DFT results

TaSiC2 (space group P3m1) by r2SCAN → D(E) averaged from about 0.2 eV below to about 0.2 eV above EF 0.454 states/eV per atom, Fermi-surface average of vF 3.403 10⁵ m/s
Ta4SnC3Ge2 (space group P3m1) by r2SCAN → D(E) averaged from about 0.2 eV below to about 0.2 eV above EF 0.452 states/eV per atom
Al4Ba (space group I4/mmm) by r2SCAN → D(E) averaged from about 0.2 eV below to about 0.2 eV above EF 0.242 states/eV per atom
CrTiPb2O6 (space group P4/mmm) by PBE+rVV10L → D(E) averaged from about 0.2 eV below to about 0.2 eV above EF 0.290 states/eV per atom, degree of spin polarisation around EF 99.86 %, max. atomic spin moment ms 1.901 μ_B
cubic perovskite PbMoO3 (space group Pm-3m) by PBE → D(E) averaged from about 0.2 eV below to about 0.2 eV above EF 0.426 states/eV per atom, G_VRH 48.87 GPa, Young's modulus (Voigt–Reuss–Hill average) 134.8 GPa, C11 292.1 GPa, C12 133.0 GPa, C44 34.87 GPa
rutile NbO2 (space group P42/mnm) by r2SCAN → D(E) averaged from about 0.2 eV below to about 0.2 eV above EF 0.495 states/eV per atom
WNb (space group Cmmm) by PBEsol → D(E) averaged from about 0.2 eV below to about 0.2 eV above EF 0.607 states/eV per atom, Fermi-surface average of vF 7.689 10⁵ m/s, G_VRH 88.28 GPa, Young's modulus (Voigt–Reuss–Hill average) 237.1 GPa
Zr3CN (space group R-3), -3% biaxial strain in the (0001) plane, other dimensions held by PBEsol → D(E) averaged from about 0.2 eV below to about 0.2 eV above EF 0.681 states/eV per atom, E_strained − E_unstrained 41.54 meV per atom, mean biaxial stress (tension positive) -16.09 GPa
NiPdCo6 (space group Pm), -4.5% biaxial strain in the (001) plane by PBEsol → D(E) averaged from about 0.2 eV below to about 0.2 eV above EF 1.063 states/eV per atom, degree of spin polarisation around EF -69.35 %, max. atomic spin moment ms 1.628 μ_B, mean biaxial stress (tension positive) -29.22 GPa
rock salt LaAs (space group Fm-3m) by PBEsol (remark: doubtful) → D(E) averaged from about 0.2 eV below to about 0.2 eV above EF 0.114 states/eV per atom
ZrTiN2 (space group P4/mmm), -1% biaxial strain in the (110) plane by SCAN → D(E) averaged from about 0.2 eV below to about 0.2 eV above EF 0.385 states/eV per atom, Fermi-surface average of vF 7.841 10⁵ m/s
B2 CuPd (space group Pm-3m), +1% biaxial strain in the (001) plane by AM05 (remark: doubtful) → D(E) averaged from about 0.2 eV below to about 0.2 eV above EF 0.658 states/eV per atom
CoMoTi2 (space group P4/mmm) by PBEsol → D(E) averaged from about 0.2 eV below to about 0.2 eV above EF 0.983 states/eV per atom, Fermi-surface average of vF 2.769 10⁵ m/s, degree of spin polarisation around EF -4.28 %, max. atomic spin moment ms 0.265 μ_B
Mg2EuSb2 (space group P-3m1), at 6 GPa by PBEsol+U (remark: doubtful) → D(E) averaged from about 0.2 eV below to about 0.2 eV above EF 0.017 states/eV per atom
CoCuAl (space group P3m1) by PBE → D(E) averaged from about 0.2 eV below to about 0.2 eV above EF 0.872 states/eV per atom, Fermi-surface average of vF 2.505 10⁵ m/s, degree of spin polarisation around EF -51.96 %, max. atomic spin moment ms 1.176 μ_B
TiSeTe (space group P63mc), on the lattice of MoSeTe by r2SCAN → D(E) averaged from about 0.2 eV below to about 0.2 eV above EF 0.667 states/eV per atom
Cu2AuAsSe3S (space group Cm), -3% uniaxial strain along [001] by PBE → D(E) averaged from about 0.2 eV below to about 0.2 eV above EF 0.488 states/eV per atom, E_strained − E_unstrained 1.142 meV per atom, uniaxial normal stress (compression negative) -0.558 GPa
TaTiGe2Si2 (space group F222), -1.5% uniaxial strain along [100] by LDA → D(E) averaged from about 0.2 eV below to about 0.2 eV above EF 0.289 states/eV per atom
hcp Ni, -1.5% biaxial strain in the (0001) plane by PBE → D(E) averaged from about 0.2 eV below to about 0.2 eV above EF 1.852 states/eV per atom, degree of spin polarisation around EF -82.62 %, max. atomic spin moment ms 0.691 μ_B; vs measured: unstrained Ni (Fm-3m): ordered moment 0.62 μB (for Ni, neutron scattering)
HfPbSb2S2 (space group P4mm) by LAK (remark: doubtful) → D(E) averaged from about 0.2 eV below to about 0.2 eV above EF 0.019 states/eV per atom
SnZrSe4, nanosheet, +0.5% uniaxial strain in its plane, at right angles to a shortest lattice vector by PBEsol → D(E) averaged from about 0.2 eV below to about 0.2 eV above EF 0.200 states/eV per atom, E_strained − E_unstrained 0.113 meV per atom, uniaxial membrane stress (negative in compression) 0.254 N/m
VTaN2 (space group P-6m2), -1% biaxial strain in the (0001) plane by LDA → D(E) averaged from about 0.2 eV below to about 0.2 eV above EF 0.092 states/eV per atom
InCu2 (space group P-3m1) by r2SCAN → D(E) averaged from about 0.2 eV below to about 0.2 eV above EF 0.296 states/eV per atom
TaNbN2 (space group Pmma), -0.5% uniaxial strain along [010] by r2SCAN → D(E) averaged from about 0.2 eV below to about 0.2 eV above EF 0.161 states/eV per atom, E_strained − E_unstrained 0.310 meV per atom, uniaxial normal stress (compression negative) -2.677 GPa